Simulation summary

Compound  Space group  Case  Theory  Remark  Theoretical band gap [eV]  experimental value
chalcopyrite MgSiP2  I-42d  +2% uniaxial strain along [100]  HSE06  -  1.92  unstrained MgSiP2 (chalcopyrite, I-42d): band gap = 2.34 eV (UV-vis-NIR transmittance)
Na2NiBr5  I4mm  -  PBE0  doubtful: the step to a band edge, which was taken from another method's bands, may not hold here  1.12  -
CdLaYAl  F-43m  -  LDA (VWN)  -  0.00  -
Ir2CuAl  P4mm  -  HISS  -  0.00  -